DFT (PBE) run on rhombohedral Sc₂InGaS₆ (space group R3) finished: ΔHf = -1.2 eV per atom
RPBE run on rhombohedral MoCo₃Ge₄ (space group R3) (remark: doubtful: it includes the strain energy of another functional's geometry) finished: ΔHf = 0.0 eV per atom
DFT (PBEsol) run on HfVN2 (space group P-6m2) finished: ΔHf = -1.4 eV per atom
SevenNet-0 (machine-learned potential) run on cubic iron platinum (space group Pm-3m) (remark: not the ground state) finished: ΔHf = -0.1 eV per atom; vs expt.: FePt (P4/mmm): formation enthalpy -45.9 kJ/mol (give or take 0.02)
r2SCAN meta-GGA run on orthorhombic ScInN₂ (space group Pmmn) (remark: doubtful: it includes the strain energy of another functional's geometry) finished: ΔHf = -1.1 eV per atom
DFT (PBEsol) run on orthorhombic cadmium chloride (space group Pbcn) finished: ΔHf = -1.1 eV per atom; vs expt.: CdCl2 (C19, R-3m): formation enthalpy -391.5 kJ/mol, or -1.353 eV/atom (298.15 K)
LAK run on NiCuAl5 (space group Cm) (remark: doubtful: it includes the strain energy of another functional's geometry) finished: ΔHf = -0.2 eV per atom
DFT (PBE) run on rhombohedral Mn₃Co₂O₅ (space group R-3m) finished: ΔHf = -1.0 eV per atom
PET-OMat-S (machine-learned potential) run on orthorhombic Cd₃PAs (space group Cmme) finished: ΔHf = 0.1 eV per atom
DFT (PBE) run on monoclinic HfZr₂SiO₈ (space group Pm) (remark: doubtful: it includes the strain energy of another functional's geometry) finished: ΔHf = -3.1 eV per atom
PBE+U run on orthorhombic Eu₂Sc₂O₅ (space group Ima2) finished: ΔHf = -3.6 eV per atom
PET-OMat-S (machine-learned potential) run on orthorhombic Cd₃S₂Se (space group Imm2) finished: ΔHf = -0.6 eV per atom
DFT (PBE) run on cubic palladium silicide (space group Fm-3m) finished: ΔHf = -0.6 eV per atom; vs expt.: Pd2Si (P-62m): formation enthalpy -240 kJ/mol (298 K)
LAK run on rhombohedral SbGa₃AlP₅ (space group R3m) (remark: doubtful: it includes the strain energy of another functional's geometry) finished: ΔHf = -0.3 eV per atom
DFT (PBEsol) run on monoclinic zirconium germanate (space group P2₁/c) finished: ΔHf = -2.5 eV per atom
DFT-LDA run on monoclinic TiVSiGe (space group Pm) (remark: doubtful: it includes the strain energy of another functional's geometry) finished: ΔHf = -0.4 eV per atom
PET-OMAD-S (machine-learned potential) run on tetragonal Sr₂CdInBi₄ (space group I-4m2) finished: ΔHf = -0.5 eV per atom
LAK run on trigonal SnGeSi₄ (space group P3m1) finished: ΔHf = 0.1 eV per atom
DFT-LDA run on PbMoS2Se2 (space group Cm) finished: ΔHf = -0.4 eV per atom
DFT (PBEsol) run on Ga3AlO6 (space group Cm) finished: ΔHf = -2.2 eV per atom
DFT (PBEsol) run on rhombohedral Bi₄Se₃ (space group R-3m) finished: ΔHf = -0.3 eV per atom
PET-OMat-S (machine-learned potential) run on trigonal GaAlSb₂ (space group P3m1) finished: ΔHf = -0.1 eV per atom
DFT (PBE) run on SnSiO4 (space group P-3m1) (remark: doubtful) finished: ΔHf = -1.8 eV per atom
MS2 run on hexagonal HfCrN₂ (space group P-6) (remark: doubtful: it includes the strain energy of another functional's geometry) finished: ΔHf = -1.0 eV per atom
DFT-LDA run on hexagonal CrFeAs (space group P-62m) (remark: not the ground state; doubtful: it includes the strain energy of another functional's geometry) finished: ΔHf = 0.0 eV per atom
DFT-LDA run on SnGeO2, sheet (remark: doubtful: it includes the strain energy of another functional's geometry) finished: ΔHf = -1.3 eV per atom
DFT (PBEsol) run on rhombohedral Li₄Ag₂ZnSi (space group R3m) finished: ΔHf = -0.3 eV per atom
DFT (PBEsol) run on Sr3ZnHF7 (space group Amm2) finished: ΔHf = -3.1 eV per atom
PET-MAD-S 1.6 (machine-learned potential) run on orthorhombic tin(II) bromide (space group Pnma) (remark: doubtful: it includes the strain energy of another functional's geometry) finished: ΔHf = -0.9 eV per atom; vs expt.: formation enthalpy -265.8 kJ/mol, or -0.9183 eV/atom (298 K)
DFT (PBEsol) run on tetragonal Cd₂SiGeAs₄ (space group I-4) finished: ΔHf = -0.1 eV per atom
PBE+D3(BJ) run on tetragonal AgBiO₂ (space group P4mm) finished: ΔHf = -0.6 eV per atom
MACE-MPA-0 (machine-learned potential) run on YSc4BN6 (space group P4mm) finished: ΔHf = -1.3 eV per atom